DFT results

Q: What does a Pourbaix diagram (r2SCAN+rVV10, with tabulated energies of ions and oxides) give for Tl₂PdSe₂ (Cmc2₁, No. 36)?
A: The largest share of its atoms other than O and H that dissolve or leave as gas at pH 7 from −0.7 to 0.7 V is 73 %, the volume of the solids with oxygen that it turns into where it is least stable at pH 7 from −0.7 to 0.7 V, over its own is 0.0 and the largest driving force to decompose in water at pH 7 from −0.7 to 0.7 V is 0.51 eV per atom.

Q: What does a Pourbaix diagram (r2SCAN+rVV10, with tabulated energies of ions and oxides) give for Bi₂Si₂O₅ (C2, No. 5)?
A: The largest share of its atoms other than O and H that dissolve or leave as gas at pH 7 from −0.7 to 0.7 V is 50 %, the volume of the solids with oxygen that it turns into where it is least stable at pH 7 from −0.7 to 0.7 V, over its own is 0.0 and the largest driving force to decompose in water at pH 7 from −0.7 to 0.7 V is 0.63 eV per atom.

Q: What does a Pourbaix diagram (r2SCAN+rVV10, with tabulated energies of ions and oxides) give for BaHgSe₂ (Amm2, No. 38)?
A: The largest share of its atoms other than O and H that dissolve or leave as gas at pH 7 from −0.7 to 0.7 V is 75 %, the volume of the solids with oxygen that it turns into where it is least stable at pH 7 from −0.7 to 0.7 V, over its own is 0.0 and the largest driving force to decompose in water at pH 7 from −0.7 to 0.7 V is 0.61 eV per atom.

Task: estimate the a Pourbaix diagram (r2SCAN+rVV10, with tabulated energies of ions and oxides) result for Tl₂Hg₃Se₄ (C2/c, No. 15).
Answer: largest share of its atoms other than O and H that dissolve or leave as gas at pH 7 from −0.7 to 0.7 V 67 %, volume of the solids with oxygen that it turns into where it is least stable at pH 7 from −0.7 to 0.7 V, over its own 0.0 and largest driving force to decompose in water at pH 7 from −0.7 to 0.7 V 0.52 eV per atom